Computed values

* orthorhombic C2 Ta1 W1 [Pmm2]: MACE-MPA-0 (machine-learned potential) wavenumber of the lowest-lying optical phonon at the Brillouin zone centre (negative if imaginary) 122.2 cm⁻¹
* Cs4BeSb2 [R-3m]: DFT (PBEsol) electron effective mass 0.29 m0
* hexagonal As1 Ba1 K1 [P63/mmc]: GW (G0W0@HSE06) calculated energy band gap 1.45 eV
* tetragonal Au3 Ti2 [P4/nmm]: LDA (VWN) magnetization M 0.00 μ_B/atom
* Hg2Cd4S3Se3 [P3m1]: Stillinger-Weber (force field) mean atomic volume 26.3 Å3/atom
* trigonal Ag1 Ga3 Sc2 [P3m1]: r²SCAN+rVV10 mean atomic volume 18.2 Å3/atom
* monoclinic ordered Ca2ZnSb0.5As0.5Bi [Cm]: r²SCAN+D3(BJ)-ATM hole effective mass mh* harmonically averaged over directions 0.184 m0
* rhombohedral Al2 Ca1 S4 [R-3m], +1.5% shear deformation between [1-100] and [0001]: r²SCAN+D3(BJ) strain energy per atom 0.231 meV atom⁻¹, stress in shear 0.228 GPa
* monoclinic O3 S1 [P21/c], +1.5% shear deformation between [001] and [010]: DD-RSH-CAM calculated energy band gap 10.91 eV
* orthorhombic As4 Pd1 Sr3 [Immm], biaxially strained by -1.2% in the (001) plane: DFT (PBEsol) (remark: without LO-TO splitting) highest phonon wavenumber at q = 0 (without LO–TO splitting) 246 cm⁻¹
* trigonal Lu2 S2 Te1 [P-3m1]: DFT (PBEsol) electron effective mass 0.36 m0
* tetragonal ordered Cs0.5Na0.5MgSb0.75As0.25 [I4mm]: HSE06 hybrid DFT calculated energy band gap 1.22 eV
* B2 NiAl, +2.25% shear deformation between [001] and [110]: WC electronic density of states near the Fermi level (within about 0.2 eV) 0.414 states/eV per atom, avg. Fermi velocity vF 7.008 10⁵ m/s
* Si2Te3 [R-3m]: rVV10 electronic density of states near the Fermi level (within about 0.2 eV) 0.526 states/eV per atom
* cubic Co1 In1 Ni1 Sc1 [F-43m]: DFT (PBEsol) electronic density of states near the Fermi level (within about 0.2 eV) 0.620 states/eV per atom, avg. Fermi velocity vF 3.679 10⁵ m/s, spin polarisation near the Fermi level -3.64 %, Hill-averaged shear modulus GH 61.01 GPa, VRH Young's modulus 159.0 GPa, elastic stiffness coefficient c11 183.2 GPa
* tetragonal Sn1 Ta1 [I4/mmm]: HSE06 hybrid DFT electronic density of states near the Fermi level (within about 0.4 eV) 0.575 states/eV per atom, maximum zone-centre phonon frequency ω_max of the modelled cell 196.4 cm⁻¹
* trigonal Cu2 La1 O4 Sc1 [P-3m1]: DFT (PBEsol) elastic stiffness coefficient c33 273.1 GPa, elastic stiffness coefficient c44 11.36 GPa, Poisson's ratio νH in the Hill approximation 0.399, longitudinal sound velocity vl (polycrystalline) 5.506 km/s, polycrystalline transverse sound velocity 2.261 km/s, ΘD (elastic) 307.1 K
* monoclinic Ga1 Nb1 O4 [C2/m], biaxially strained by +0.75% in the (001) plane: r2SCAN meta-GGA (remark: without LO-TO splitting) highest phonon wavenumber at q = 0 (without LO–TO splitting) 918 cm⁻¹
* Ca3AgMg2 [P4/mmm]: r2SCAN meta-GGA electronic density of states near the Fermi level (within about 0.2 eV) 0.790 states/eV per atom, Drude ħω_p (rms average over x, y and z) 5.399 eV, in-plane Drude plasma frequency 5.441 eV, intraband plasma energy for polarisation parallel to the c axis 5.316 eV, ρ0λ averaged over transport directions 11.88 10⁻¹⁶ Ω m², ab-plane ρ × λ 11.65 10⁻¹⁶ Ω m²
* tetragonal Ag3 Au1 [I4/mmm], biaxially strained by -2% in the (001) plane: DFT (PBEsol) wavenumber of the lowest-lying optical phonon at the Brillouin zone centre (negative if imaginary) 96.37 cm⁻¹
* monoclinic ordered Ba0.5Sr0.5LaF5 [C2]: r2SCAN meta-GGA mean bond length at the Ba site for 8-fold coordination 2.715 angstrom, mean bond length at the Sr site for 8-fold coordination 2.617 angstrom
* CuPb2As3 [Cc], +1.5% biaxial strain in the (010) plane: HISS+SOC electronic density of states near the Fermi level (within about 0.4 eV) 0.109 states/eV per atom
* α-GeTe, external pressure of 1.5 GPa: r2SCAN meta-GGA lattice parameter along the a axis 4.158 angstrom, cell parameter along the c axis 10.73 angstrom, crystal density 6.210 g/cm^3, average nearest-neighbor distance 2.806 angstrom, shortest center-to-vertex distance in the Te coordination polyhedron 2.806 angstrom, longest center-to-vertex distance in the Te coordination polyhedron 3.205 angstrom [experiment: GeTe (rhombohedral, R3m) at ambient pressure: a = 4.156, c = 10.663 Å; GeTe (rhombohedral, low-temperature, R3m) at ambient pressure: density 6.29 g/cm³ (x-ray density)]
* tetragonal In5 Mg1 Ni4 Sn2 [P-42m]: r2SCAN meta-GGA crystal density 7.626 g/cm^3, average nearest-neighbor distance 2.651 angstrom, lattice parameter along the a axis 6.153 angstrom, cell parameter along the c axis 6.157 angstrom, mean bond length at the Mg site for 4-fold coordination 2.709 angstrom, mean bond length at the Sn site for 4-fold coordination 2.635 angstrom